Calculated properties

Task: estimate the GGA-PBEsol result for cubic gallium mononitride (GaN) (F4̄3m) (cell parameters taken from FeN).
Answer: average nearest-neighbor distance ⟨d_NN⟩ 1.813 Å and mean bond length between the Ga site and its 4 nearest neighbours 1.813 Å

Q: What does PET-OMat-S (machine-learned potential) give for orthorhombic Hf2 N4 V1 Zr1 (Cmmm) (remark: without LO-TO splitting)?
A: The top zone-centre optical mode is 581 cm^-1.

Task: estimate the AM05 result for Ir3Ge7-type trimolybdenum heptaantimonide (at 2 gigapascals) (remark: doubtful).
Answer: density of states N(E) averaged over approximately E_F ± 0.4 eV 0.717 states/eV per atom

Task: estimate the LDA result for tetragonal copper monoxide (CuO) (P4₂/mmc) (cell parameters taken from AgO).
Answer: density of states N(E) averaged over approximately E_F ± 0.2 eV 0.596 states/eV per atom and ⟨v_F⟩ 2.864 10⁵ m/s

Task: estimate the r²SCAN result for monoclinic C3 Si3 Sn2 (Cm) (uniaxial strain ∥ [001]: +0.75%).
Answer: density of states N(E) averaged over approximately E_F ± 0.2 eV 0.112 states/eV per atom, E(ε) − E(0) 0.588 meV atom⁻¹ and uniaxial tensile stress (negative in compression) 1.695 GPa

Q: What does LDA give for trigonal C6 Si5 Zr1 (P3m1) (remark: doubtful: it includes the strain energy of another functional's geometry)?
A: The formation energy from the elements is -0.1 eV atom⁻¹.

Task: estimate the GGA-PBEsol result for MgZnO2 (R-3m).
Answer: calculated band gap 2.2 eV
As measured, Mg0.5Zn0.5O (alloy) has a band gap of 4.5 eV (film).

Q: What does r²SCAN give for GaBP2 (P-4m2)?
A: The electron effective mass is 0.26 mₑ.

Q: What does WC give for tetragonal Hf1 O7 Sr3 Zr1 (I4mm)?
A: The hole effective mass m_h* harmonically averaged over directions is 1.354 mₑ.

Q: What does GGA-PBEsol give for AlTaO4 (Cmc21)?
A: The mean atomic volume is 12 Å³ per atom.
In the lab, AlTaO4 (C2/m) shows a volume of 11.73 Å³/atom (diffraction).

Q: What does GGA-PBE give for rhombohedral Cd2 S1 Se1 (R3m) ((0001)-plane biaxial strain: +0.5%)?
A: The calculated E_g^dir is 0.566 eV.

Q: What does RPBE give for rhombohedral C1 Ta1 Zr1 (R3m) (cell parameters taken from TiTaC)?
A: The density of states N(E) averaged over approximately E_F ± 0.2 eV is 0.601 states/eV per atom and the ⟨v_F⟩ is 4.200 10⁵ m/s.